{"formula": "YVO4", "sg": "Cmcm", "case": "(112) surface", "xc": "r²SCAN", "VBM depth below vacuum [eV]": 7.13}
{"formula": "Ag23 Na1 O32 P8", "sg": "No. 82", "xc": "r2SCANh", "magnetic moment per atom [μB/atom]": 0.00}
{"formula": "Ni27Si36C", "sg": "Cm", "case": "no spin", "xc": "r²SCAN", "density [g/cc]": 5.34, "E_coh [eV atom⁻¹]": 5.05, "total DOS at the Fermi energy [per eV per atom]": 0.278}
{"formula": "CdAl2Sb2Te", "sg": "P3m1", "xc": "r2SCAN+rVV10", "calculated smallest direct band-gap energy E_g,dir [eV]": 1.65}
{"formula": "Pd1 Y2 Zn1", "sg": "No. 38", "xc": "r²SCAN", "ΔE_f [eV atom⁻¹]": -0.63}
{"formula": "Cl8 Sn1 Sr3", "sg": "No. 139", "case": "(110) face", "xc": "r²SCAN", "E_surf [J m⁻²]": 0.29}
{"formula": "Cu11 Th3", "sg": "No. 71", "xc": "r2SCAN+rVV10", "modulus of elasticity in shear [GPa]": 34, "Young's modulus [GPa]": 94}
{"formula": "KZnPO4", "sg": "Pna21", "xc": "r2SCAN+rVV10", "ΔE_f [eV atom⁻¹]": -2.34}
{"formula": "scheelite calcium wolframate", "xc": "HSE06", "bulk modulus calculated with the HSE06 hybrid functional [GPa]": 78, "elastic shear modulus μ at the HSE06 level [GPa]": 36, "elastic modulus E at the HSE06 level [GPa]": 93, "experiment": "bulk modulus = 76.5 GPa (scheelite, single crystal, 298 K, adiabatic), shear modulus = 37 GPa, Young's modulus = 96 GPa"}
{"formula": "KLiTiO3", "sg": "C2/c", "xc": "TASK", "calculated energy difference ΔE_g between the smallest direct and fundamental band gaps in TASK [eV]": 0.06}
{"formula": "LaOS", "sg": "Cmce", "xc": "HSE06", "calculated smallest direct band-gap energy E_g,dir [eV]": 3.07, "calculated energy gap including spin-orbit interaction [eV]": 2.50, "experiment": "optical gap = 2.56 eV (the onset of absorption within the sulphur pairs, at an unstated temperature, by diffuse reflectance, on a powder)"}
{"formula": "Ba1 Ga2 Mg2 N4", "sg": "No. 83", "xc": "r²SCAN", "modulus of elasticity in shear [GPa]": 78, "Young's modulus [GPa]": 195}
{"formula": "Ag26 F27 Sr1", "sg": "No. 225", "case": "(100) face", "xc": "r²SCAN", "WF [eV]": 4.63}
{"formula": "Pd2As", "sg": "P-62m", "xc": "r²SCAN", "average volume per atom [A^3/atom]": 15.6, "experiment": "Pd2As (Cmc21): volume = 14.98 Å³/atom (diffraction)"}
{"formula": "caesium hexachlorogermanate", "sg": "No. 225", "xc": "r2SCANh", "calculated energy band gap [eV]": 3.47}
{"formula": "copper metagermanate", "sg": "No. 14", "xc": "r2SCAN+U+rVV10", "modulus of elasticity in shear [GPa]": 74, "Young's modulus [GPa]": 197}
{"formula": "Li2BaSnTe4", "sg": "I-42m", "xc": "r2SCAN+rVV10", "calculated energy band gap [eV]": 0.80}
{"formula": "ordered BaHf0.5Ti0.5O3", "sg": "No. 225", "case": "(100) face", "xc": "r2SCAN+rVV10", "VBM depth below vacuum [eV]": 4.05}
{"formula": "In11 Sr3", "sg": "No. 71", "xc": "r2SCAN+rVV10", "magnetic moment per atom [μB/atom]": 0.00}
{"formula": "hexagonal close-packed titanium", "xc": "r²SCAN", "mean linear thermal expansion coefficient at room temperature within the full quasi-harmonic approximation (r2SCAN) [×10⁻⁶ K⁻¹]": 7.7, "proportion of the positive part of the thermal expansion coefficient α at room temperature cancelled by phonons with Grüneisen parameter γ < 0, from the r2SCAN functional [%]": 0.00, "experiment": "linear thermal expansion coefficient = 8.6 10⁻⁶/K (mean value)"}
{"formula": "Co3Al2Si3O12", "sg": "Ia-3d", "xc": "r2SCAN+U", "magnetic moment per atom [μB/atom]": 0.00}
{"formula": "Ag2 Ba1 S4 Sn1", "sg": "No. 23", "xc": "r2SCAN+rVV10", "average volume per atom [A^3/atom]": 24.7, "experiment": "volume = 24.78 Å³/atom (diffraction)"}
{"formula": "Er1 O6 Sm3", "sg": "No. 206", "xc": "DD-r2SCANH", "remark": "4f levels left out", "minimum direct energy gap less the fundamental gap with the dielectric-dependent hybrid DD-r²SCANH [eV]": 0.03}
{"formula": "Ag17 Cu23", "sg": "No. 1", "case": "S(i)", "xc": "r²SCAN", "S–host binding energy for a single guest atom [eV]": -0.30, "relaxation volume Ω_rel of an interstitial sulfur atom [Å3]": 22.9, "net cell magnetic moment change ΔM for one added S atom [μ_B]": 0.00}